Simulation summary

La2ZrS5 (Pnma) by DFT (r2SCAN) -> cohesive energy 5.83 eV per atom
cubic Na2S by revPBE -> bulk modulus 25 GPa; vs experimental value: bulk modulus = 49.4 GPa (antifluorite, isothermal, literature value used as model input)
wulfenite (PbMoO4) (I41/a) by LAK -> isotropic shear modulus 25.0 GPa, isotropic Young's modulus 67.6 GPa, isotropic Poisson's ratio 0.351, elastic constant C11 110 GPa, elastic constant C12 72.1 GPa, elastic constant C13 56.5 GPa; vs experimental value: shear modulus = 24 GPa, Young's modulus = 66 GPa, Poisson's ratio = 0.35, C11 = 108 GPa (single crystal, 293 K), C12 = 63.2 GPa (single crystal, 293 K), C13 = 52.8 GPa (single crystal)
CsMnBr3 (P6_3/mmc) by BEEF-vdW -> spin moment of Mn 4.46 μB; vs experimental value: ordered moment = 3.5 μB (CsNiCl3 type, for Mn, 4.5 K)
GdB6 (Pm-3m) by revPBE -> bulk modulus 163 GPa; vs experimental value: bulk modulus = 190 GPa (single crystal, 298 K, X-ray compression)
rock-salt AgBr by DFT (PBEsol) -> lattice constant a 5.676 Å; vs experimental value: a = 5.76 Å
beta-CdP2 by r²SCAN+D3 -> formation energy -0.18 eV per atom
CdCl2 (R-3m) by DFT-LDA (remark: the highest polar mode's) -> TO phonon at Γ 209 cm⁻¹
SrMgF4 (P21) by revPBE+D3 -> volume 13.8 Å³ per atom; vs experimental value: volume = 13.31 Å³/atom (298 K, diffraction)
scheelite-type BaMoO4 (I4_1/a) by r²SCAN+D3 (remark: without LO-TO splitting) -> highest zone-center phonon 910 cm⁻¹; vs experimental value: highest zone-centre phonon = 892 cm⁻¹ (spontaneous Raman)
Ba3Ho2P4S16 (Pbcn), single point on the r2SCAN geometry by hybrid DFT (HSE06) (remark: 4f levels left out) -> calculated band gap 3.41 eV
L12 TaRh3 (Pm-3m) by r²SCAN-L -> volume 14.7 Å³ per atom; vs experimental value: volume = 14.38 Å³/atom (diffraction)
TiOBr (Pmmn) by vdW-DF-cx -> magnetic moment 0.00 μB per atom
NiSO4 (Cmcm) by vdW-DF3-opt2 -> volume 10.6 Å³ per atom; vs experimental value: volume = 10.68 Å³/atom (diffraction)
alpha-Dy by rev-vdW-DF2 -> bulk modulus 42 GPa; vs experimental value: bulk modulus = 40.5 GPa (α, hexagonal)
Gd4GaSbS9 (Aea2) by r²SCAN+D4 (remark: in its own antiferromagnetic order) -> magnetic moment 0.00 μB per atom
rhombohedral S by OFR2 -> volume 23.7 Å³ per atom; vs experimental value: volume = 23.56 Å³/atom (183 K, diffraction)
titanite (CaTiSiO5) (C2/c) by r²SCAN+rVV10 -> bulk modulus 140 GPa; vs experimental value: bulk modulus = 131.4 GPa (titanite structure, A2/a, isothermal, high-pressure phase, fit to data above 3.6 GPa, K' fixed at 4, high-pressure X-ray diffraction)
PbB4O7 (Pmn2_1) by AM05 -> volume 8.6 Å³ per atom; vs experimental value: volume = 8.58 Å³/atom (293 K, diffraction)
BiVO2(SeO3)2 (P2_1/c) by PBE+U (remark: it relaxed far from the starting structure) -> formation energy -1.58 eV per atom
Li3NiCoMnO6 (C2) by r²SCANh (remark: without LO-TO splitting) -> highest zone-center phonon 631 cm⁻¹
Eu3Fe5O12 garnet by DFT-LDA -> magnetic moment 0.65 μB per atom; vs experimental value: saturation moment per atom = 0.138 μB (garnet, 0 K)
Pd (Fm-3m) by optB88-vdW -> volume 15.3 Å³ per atom; vs experimental value: volume = 14.71 Å³/atom (diffraction)
Ag2Mo2O7 (P-1) by B3LYP (remark: it relaxed far from the starting structure) -> calculated band gap 3.79 eV; vs experimental value: band gap = 2.63 eV (diffuse reflectance)